GaAl₂P₂Sb (Imm2) (on the lattice of GaAl2P2As) was studied in HSE06, where its theoretical direct band gap equals 1.436 eV.
Li2MgSnS4 (P2/m) was studied in HSE06, where its theoretical direct band gap equals 1.802 eV and its mh* (harmonic average over directions) equals 0.739 m_0.
Na₃Ta₂NbO₉ (Cmmm) was studied in r2SCANh, where its theoretical direct band gap equals 3.564 eV.
Within PBEsol, LiCu3TiTe4 (P-43m) is found to have a theoretical direct band gap of 1.384 eV.
Within HISS, Al5As2Sb3 (R3m) (on the lattice of Ga5As2Sb3) is found to have a theoretical direct band gap of 1.546 eV.
Within DSH, MgS (P4₂/mnm) (+2% biaxial strain in the (110) plane, other dimensions held) is found to have a theoretical direct band gap of 5.268 eV.
Y₂H₂SeS₃ (Pm) (+0.75% uniaxial strain along [010]) was studied in DD-r2SCANH, where its theoretical direct band gap equals 4.010 eV.
Within TPSSh, ordered In₀.₅Al₀.₅Sb (P-4m2) (+1% biaxial strain in the (001) plane) is found to have a theoretical direct band gap of 1.123 eV.
TaNbAs4 (Cm) (+1.5% uniaxial strain along [001]) was studied in HISS+SOC (remark: doubtful: the gap is so narrow that the bands may be crossed or inverted), where its theoretical direct band gap equals 0.340 eV.
Within HSEsol, NaLaAuBi (F-43m) is found to have a theoretical direct band gap of 0.564 eV.
CaCdAsH (P6₃mc) (+1% uniaxial strain along [11-20]) was studied in r2SCAN+D3(BJ), where its theoretical direct band gap equals 1.636 eV.
YScIn2N4 (P4/mmm) (+3.6% biaxial strain in the (001) plane) was studied in HSE06, where its theoretical direct band gap equals 0.740 eV, its strain energy equals 31.00 meV/atom and its direction-averaged in-plane stress σip (positive for tension) equals 9.959 GPa.
Within PBEsol+D3, CsKPbF₆ (P3m1) (-3% biaxial strain in the (0001) plane) is found to have a theoretical direct band gap of 3.772 eV.
SrPbO2 (Pmmn) (on the lattice of SrSnO2) was studied in HSE06, where its theoretical direct band gap equals 2.136 eV.
InGa2Al2Sb5 (I-4m2) was studied in HSE06, where its theoretical direct band gap equals 0.984 eV.
SnZn₃TeSe₃ (Pm) was studied in r2SCAN, where its theoretical direct band gap equals 1.659 eV.
Within HSE06+D3(BJ), ordered Al₀.₅Ga₀.₅Se (Cm) is found to have a theoretical direct band gap of 2.386 eV, a mh* (harmonic average over directions) of 0.774 m_0, an isotropic shear modulus μ (Hill approximation) of 19.00 GPa, a VRH Young's modulus of 47.73 GPa and a Poisson's ratio νH in the Hill approximation of 0.256.
PbZn₃S₃Te (P3m1) (on the lattice of HgZn3S3Te) was studied in r2SCAN0, where its theoretical direct band gap equals 2.687 eV.
MgZrIrIn (F-43m) (+1.5% biaxial strain in the (001) plane) was studied in r2SCANh, where its theoretical direct band gap equals 1.971 eV, its strain energy equals 3.021 meV/atom and its direction-averaged in-plane stress σip (positive for tension) equals 1.925 GPa.
Within PBEsol, ordered ZnS₀.₅Se₀.₅ (R3m) is found to have a theoretical direct band gap of 1.423 eV.
ordered Mg₀.₆Zn₀.₄Te (I-4m2) was studied in HSE06, where its theoretical direct band gap equals 2.616 eV.
Within HSE06, Ga3InN4 (R3m) is found to have a theoretical direct band gap of 1.718 eV. In experiments on In0.25Ga0.75N (alloy, wurtzite, P63mc), the band gap is 2.71 eV (film, spectroscopic ellipsometry).
Within r2SCANh, Sr2HfS4 (I4/mmm) is found to have a theoretical direct band gap of 1.783 eV and a median ħω of optical transitions of 6.035 eV.
Cu₂SiO₃ (Cmc2₁) (-0.8% biaxial strain in the (100) plane) was studied in r2SCAN+D3(BJ), where its theoretical direct band gap equals 1.610 eV.
GeS₂ (Fdd2) (+1.5% shear strain between [001] and [010]) was studied in mBJ, where its theoretical direct band gap equals 3.540 eV.
Within HSE06, Ca₂PtSe (R-3m) (on the lattice of Ba2PtSe) is found to have a theoretical direct band gap of 1.523 eV.
Within HISS, ordered AlSb₀.₄As₀.₆ (Cm) is found to have a theoretical direct band gap of 2.131 eV.
PbSnTe2 (R3m) (+2.4% uniaxial strain along [1-100], other dimensions held) was studied in HSE06, where its theoretical direct band gap equals 1.434 eV, its strain energy equals 3.148 meV/atom and its stress along the uniaxial loading direction (positive for tension) equals 1.179 GPa.
Ba4BiSbO8 (Cmmm) was studied in HSE06, where its theoretical direct band gap equals 3.221 eV.
SrYAgS₂Se (Cmcm) was studied in r2SCAN, where its theoretical direct band gap equals 2.054 eV.
Ga₂Al₄PNAs₄ (Cm) was studied in MGGAC, where its theoretical direct band gap equals 1.308 eV.
Na₄BaP₂ (R-3m) (on the lattice of Na4BaAs2) was studied in PBEsol, where its theoretical direct band gap equals 0.754 eV.